Ti2CoMg (F-43m)
functional: DFT-LDA
D(E) averaged from about 0.2 eV below to about 0.2 eV above E_F: 1.963 states/eV per atom
mean Fermi speed: 1.360 10⁵ m/s
maximum spin magnetic moment on a single atom: 0.000 Bohr magnetons
spin polarization P close to the Fermi level: 70.22 %

Sr2Pd4Si3 (I-4m2)
functional: PET-OMat-S (machine-learned potential)
formation enthalpy: -0.70 eV/atom

Ru3PtAl4 (Pmmm)
functional: HSE
bulk modulus B_0: 224 GPa

AsS (P63/mmc), at 4.5 GPa
functional: TASK
computed energy band gap: 0.00 eV
experimental value: AsS (realgar, P21/c) at ambient pressure: band gap = 2.5 eV

Ti3Re8Al (P3m1), +3% biaxial strain in the (0001) plane
functional: GGA-PBEsol
computed energy band gap: 0.00 eV

Zr3Si5C8 (P3m1)
functional: r²SCAN
remark: doubtful: the gap is so narrow that the bands may be inverted
effective mass of electrons: 0.26 m0

B-tantala, -4.5% uniaxial strain along [100]
functional: HSE
computed direct gap E_g,dir: 5.077 eV
ΔE vs. the undeformed cell: 22.72 meV/atom
uniaxial stress (tension positive): -13.16 GPa
experimental value: unstrained Ta2O5 (Amm2): band gap = 4.0 eV (powder, diffuse reflectance)

Sr2SeTe (P4/nmm)
functional: DD-r²SCANH
computed energy band gap: 3.16 eV

CoRuNi16 (C2/m), on the lattice of CoRuCu16
functional: HSE12s
remark: doubtful: the run may have ended in a false, metastable or unconverged electronic or spin state
D(E) averaged from about 0.4 eV below to about 0.4 eV above E_F: 0.197 states/eV per atom
spin polarization P close to the Fermi level: 4.22 %
maximum spin magnetic moment on a single atom: 2.487 Bohr magnetons

InGa3Al4N8 (R3m)
functional: HSE
computed energy band gap: 2.43 eV

Si2H8NO2P (P21/c)
functional: r²SCAN+D3(BJ)
remark: doubtful: it relaxed to a cell whose proportions differ from the given one's by over 8%
formation enthalpy: -0.52 eV/atom

Sc3Ni (Cmcm), -3% biaxial strain in the (001) plane
functional: MACE-MPA-0 (machine-learned potential)
average volume per atom: 20.1 Å³ per atom

GeAs2Te4 (R-3m), -1% uniaxial strain along [11-20]
functional: GW (G0W0 from r²SCAN)
remark: doubtful
computed energy band gap: 0.21 eV

B20 PtAl (P213), +0.5% uniaxial strain along [110]
functional: HSE
average volume per atom: 14.5 Å³ per atom

MgZr3As (Pm-3m)
functional: HSE
formation enthalpy: -0.16 eV/atom

TiAl2 (Cmmm), +4.5% shear strain between [001] and [010]
functional: r²SCAN
reflectivity at 589 nm: 55.96 %
refractive index at a wavelength of 589 nm: 3.237
extinction coefficient κ (λ = 589 nm): 3.384
refractive index at a wavelength of 193 nm: 1.465
extinction coefficient κ (λ = 193 nm): 3.113

CoNi3Se4 (P-43m), -1% biaxial strain in the (110) plane
functional: r²SCAN
average volume per atom: 18.4 Å³ per atom

C6H4F8N2O6 (P-1)
functional: rVV10
computed energy band gap: 4.23 eV

In4Pb (P-3m1)
functional: TM
computed energy band gap: 0.00 eV

TaP (I41md), -3% biaxial strain in the (100) plane
functional: GGA-PBEsol
reflectivity at 589 nm: 52.04 %
refractive index at a wavelength of 589 nm: 4.310
refractive index at a wavelength of 193 nm: 2.596
extinction coefficient κ (λ = 193 nm): 2.819

C6H18N8O6Se2 (P-1)
functional: DD-PBE0
computed direct gap E_g,dir: 5.282 eV

LaYSbAs (R3m)
functional: r²SCAN
computed energy band gap: 0.00 eV

Y2Fe3CoGe4 (C222)
functional: PBEsol+DMFT
highest long-lived on-site d-electron moment in the paramagnetic (PM) phase: 0.493 Bohr magnetons
largest instantaneous d-shell moment m_inst: 1.798 Bohr magnetons
quasiparticle mass renormalisation: 1.482

In3Al2GaN5As (Cm), -1.5% uniaxial strain along [010]
functional: GGA-PBEsol
average volume per atom: 14.5 Å³ per atom